First-principles data

| formula | space group | system | theory | volume [Å³/atom] | lab value |
|---|---|---|---|---|---|
| H2Li2MnN2 | Ibam, #72 | - | r²SCAN | 8.6 | - |
| CsMnSe3V | Cmcm, #63 | - | r²SCAN+rVV10 | 26.2 | - |
| AgIrSc2 | Fm-3m, #225 | - | PBE | 18.3 | - |
| AgCuF6K2 | Fm-3m, #225 | - | HSE06 | 15.3 | - |
| Li2WS4 | I-4 | - | r²SCAN | 23.4 | - |
| Cs3KTe | Pm-3m | - | PBE | 85.4 | - |
| Mn2O3 | C2/c, #15 | - | r²SCAN+U+rVV10 | 10.3 | Mn2O3 (Ia-3): volume 10.44 Å³/atom (diffraction) |
| D022 MoNi3 | - | - | r²SCAN | 11.6 | MoNi3 (Pmmn): volume 11.90 Å³/atom (diffraction) |
| Os4Ta2W3 | Cmcm, #63 | treated as non-magnetic | r²SCAN | 15.7 | - |
| Cr3O8 | C2/m, #12 | - | r²SCAN+rVV10 | 12.4 | - |
| CaLi4P2 | R-3m, #166 | - | r²SCAN | 16.6 | - |
| Na3O3Sc | C2/m, #12 | - | r²SCAN | 17.2 | - |
| MoO | P4_2/mmc, #131 | - | r²SCAN+U | 14.3 | - |
| Cs2BaW2O8 | R-3m | - | r²SCAN | 20.0 | - |
| Co5Ga9Ru6 | R-3m, #166 | - | PBE | 13.1 | - |
| Cs2Fe2O3Se | P6_3mc, #186 | - | r²SCAN | 23.8 | - |